DFT results

DFT-PBE predicts that sperrylite (PtAs2) has a G_VRH of 82.72 GPa, a VRH-averaged elastic modulus E of 206.0 GPa, a C11 of 288.1 GPa, a C12 of 58.27 GPa, a C44 of 66.24 GPa and a ν_VRH of 0.245. PET-MAD-S 1.6 (machine-learned potential) gives TaNbAsP (space group Imm2) a G_VRH of 97.21 GPa and a VRH-averaged elastic modulus E of 243.3 GPa. SevenNet-l3i5+D3(BJ) (machine-learned potential) predicts that antifluorite K2Se has a G_VRH of 7.16 GPa, a VRH-averaged elastic modulus E of 19.01 GPa, a C11 of 29.57 GPa, a C12 of 12.72 GPa and a C44 of 6.42 GPa. PET-MAD-S 1.6 (machine-learned potential) gives Pt2GeSi (space group Pmma) a G_VRH of 40.19 GPa and a VRH-averaged elastic modulus E of 111.0 GPa. MACE-MPA-0 (machine-learned potential) gives SnPb3Te4 (space group Pm-3m) a G_VRH of 20.55 GPa, a VRH-averaged elastic modulus E of 52.33 GPa, a Γ-point frequency of the computational cell's topmost phonon branch of 71.94 cm⁻¹, a ν_VRH of 0.273, a polycrystalline longitudinal sound velocity of 2.969 km/s and a vt (polycrystal) of 1.659 km/s. GFN1-xTB (tight binding) predicts that AlAs has a G_VRH of 27.50 GPa, a VRH-averaged elastic modulus E of 72.71 GPa, a C11 of 90.77 GPa, a C12 of 56.61 GPa, a C44 of 37.85 GPa and a ν_VRH of 0.322. Experiment gives it a shear modulus of 42.4 GPa, a Young's modulus of 116 GPa, a C11 of 120.5 GPa (cubic, 298 K), a C12 of 57.5 GPa (zincblende), a C44 of 59 GPa and a Poisson's ratio of 0.26 (zincblende). SevenNet-l3i5 (machine-learned potential) predicts that CoNiGeSi (space group Pmc2_1) has a G_VRH of 43.89 GPa and a VRH-averaged elastic modulus E of 121.1 GPa. MACE-MPA-0 (machine-learned potential) predicts that Pd2TeSe3 (space group P21) has a G_VRH of 22.02 GPa, a VRH-averaged elastic modulus E of 59.09 GPa, a Γ-point frequency of the computational cell's topmost phonon branch of 163.5 cm⁻¹, an excess enthalpy over a mechanical mixture of Pa-3 PdSe2 and Pa-3 PdTe2 of 2.056 meV per atom, a ν_VRH of 0.342 and a polycrystalline longitudinal sound velocity of 3.519 km/s. PET-OMat-S (machine-learned potential) gives Sn2Si3C2Ge3 (space group Cm) a G_VRH of 50.99 GPa, a VRH-averaged elastic modulus E of 127.7 GPa, a ν_VRH of 0.252, a Vickers hardness (empirical model) of 7.700 GPa, a polycrystalline longitudinal sound velocity of 5.602 km/s and a vt (polycrystal) of 3.228 km/s. Stillinger-Weber (force field) gives HgZn7Se8 (space group Pm) a G_VRH of 27.36 GPa, a VRH-averaged elastic modulus E of 71.99 GPa and a Γ-point frequency of the computational cell's topmost phonon branch of 333.1 cm⁻¹. DFT-PBEsol gives AlGaSb2 (space group P3m1) a G_VRH of 29.17 GPa, a VRH-averaged elastic modulus E of 73.87 GPa, a C11 of 96.09 GPa, a C12 of 34.89 GPa, a C13 of 25.10 GPa and a C33 of 112.1 GPa. PET-OMat-S+D3(BJ) (machine-learned potential) gives HfSnSeS3 (space group C2/m) a G_VRH of 21.71 GPa, a VRH-averaged elastic modulus E of 54.88 GPa, a Γ-point frequency of the computational cell's topmost phonon branch of 324.0 cm⁻¹ and a ν_VRH of 0.264. PET-MAD-S 1.6 (machine-learned potential) predicts that Pt (space group Fm-3m) has a G_VRH of 29.00 GPa, a VRH-averaged elastic modulus E of 83.25 GPa, a C11 of 242.2 GPa, a C12 of 201.1 GPa, a C44 of 36.50 GPa and a ν_VRH of 0.435. In the lab, it shows a shear modulus of 63 GPa, a Young's modulus of 171 GPa (face-centered cubic), a C11 of 358 GPa (extrapolated to 0 K), a C12 of 251 GPa (fcc), a C44 of 77 GPa (fcc) and a Poisson's ratio of 0.397. rigid-ion Morse (force field) gives ZnTiO3 (space group C2/m) a G_VRH of 80.98 GPa, a VRH-averaged elastic modulus E of 205.9 GPa and a Γ-point frequency of the computational cell's topmost phonon branch of 836.7 cm⁻¹. MACE-MPA-0 (machine-learned potential) predicts that Dy2TaNbO8 (space group P2) has a G_VRH of 64.36 GPa, a VRH-averaged elastic modulus E of 168.6 GPa, a Γ-point frequency of the computational cell's topmost phonon branch of 768.2 cm⁻¹, an excess enthalpy over a mechanical mixture of P2/c DyTaO4 and P2/c DyNbO4 of 0.836 meV per atom, a ν_VRH of 0.310 and a polycrystalline longitudinal sound velocity of 5.410 km/s. rev-vdW-DF2 predicts that Ge2SSe (space group Pmn2_1) has a G_VRH of 20.92 GPa, a VRH-averaged elastic modulus E of 50.81 GPa and a ν_VRH of 0.214.